## Sn4Cu2Ag in C2/m, lattice parameters set to NiCu2Sn4 values
BEEF-vdW results
electronic DOS in a window of about ±0.2 eV centered on the Fermi energy: 0.345 states/eV per atom

## AuLi3Te2 in I4132
DFT-r2SCAN results
effective mass of electrons: 0.41 m_0

## AlPt5 in P4/mmm
DFT-r2SCAN results
B_0: 247 GPa

## Fe3B (triiron boride) in I-42m, biaxially strained by -2.4% in the (100) plane
PET-OMat-S (machine-learned potential) results
strain energy E_s: 9.336 meV/atom
⟨σ_∥⟩ (tension positive): -6.624 GPa

## InTlNi4Hf4Sb2 in I-4
MN12-SX results
calculated smallest valence-to-conduction band gap at the same k-point: 0.535 eV

## chalcopyrite silver aluminum sulfide, at 2 gigapascals
DFT-r2SCAN results
calculated smallest valence-to-conduction band gap at the same k-point: 2.608 eV
experiment: AgAlS2 (I-42d) at ambient pressure: band gap = 3.13 eV (single crystal, room-temperature gap)

## NiBa4 in Fdd2, biaxially strained by +1% in the (001) plane
GAM results
cell volume per atom: 55.4 Å3/atom

## Pt2TiS6 in R-3, at 3 gigapascals
rev-vdW-DF2 results
cell volume per atom: 17.8 Å3/atom

## In3ScS6 in R-3, biaxially strained by -0.5% in the (10-10) plane
DFT-PBEsol results
effective mass of electrons: 0.15 m_0

## CsCl-type RuV
rSCAN results
calculated bandgap: 0.00 eV
experiment: band gap = 0 eV (CsCl type, a metal, no gap)

## Co4ZnMgS8 in F-43m, biaxially strained by -1% in the (111) plane
DFT-PBEsol results
cell volume per atom: 15.6 Å3/atom

## Tl2PbSe3 in C2/m
DFT-PBEsol results
calculated bandgap: 0.00 eV

## Zn4IrMn in C2/m, [100] axis strained uniaxially by +0.5%
DFT-HSE06 results
calculated bandgap: 0.00 eV

## InZnCe in P63/mmc, biaxially strained by +2.25% in the (11-20) plane
DFT-PBEsol results
remark: doubtful
electronic DOS in a window of about ±0.2 eV centered on the Fermi energy: 2.415 states/eV per atom

## Mn2Al3Ga3 in C222, -1.2% biaxial strain in the (001) plane
DFT-PBEsol results
electronic DOS in a window of about ±0.2 eV centered on the Fermi energy: 0.383 states/eV per atom
near-E_F spin polarization: 30.39 %
max. atomic spin moment m_s: 1.902 μ_B
⟨σ_∥⟩ (tension positive): -3.125 GPa

## VNbCu2O6 in R3, [0001] axis strained uniaxially by -3%
mBJ results
calculated bandgap: 0.62 eV

## Ga5NiLu in P4/mmm
HSE12s results
cell volume per atom: 16.9 Å3/atom

## Ga4NPAs2 in P-4m2
BEEF-vdW results
modulus of rigidity (Hill average): 47.16 GPa
Hill Young's modulus E_H: 117.0 GPa
elastic constant C11: 144.1 GPa
elastic constant C12: 31.36 GPa
elastic constant C13: 50.92 GPa
elastic constant C33: 120.1 GPa

## Cd3Hg2S4Te in Imm2
DFT-HSE06 results
calculated bandgap: 0.74 eV

## Cs2GeF6 (cesium hexafluorogermanate) in Fm-3m
DFT-HSE06 results
calculated smallest valence-to-conduction band gap at the same k-point: 8.751 eV

## TlAg2CsSe2 in P-3m1
DFT-r2SCAN results
calculated bandgap: 0.49 eV

## WCd2MgN4 in I-42m, lattice parameters set to MgZn2WN4 values
DFT-HSE06 results
calculated smallest valence-to-conduction band gap at the same k-point: 3.921 eV

## Ni4Au2Ag3 in C2/m
DFT-r2SCAN results
electronic DOS in a window of about ±0.2 eV centered on the Fermi energy: 0.887 states/eV per atom
near-E_F spin polarization: -62.80 %
max. atomic spin moment m_s: 0.620 μ_B

## Ni3Ru4Cu in P2/m
DFT-HSE06 results
remark: without LO-TO splitting
highest optical phonon frequency at Γ: 261 1/cm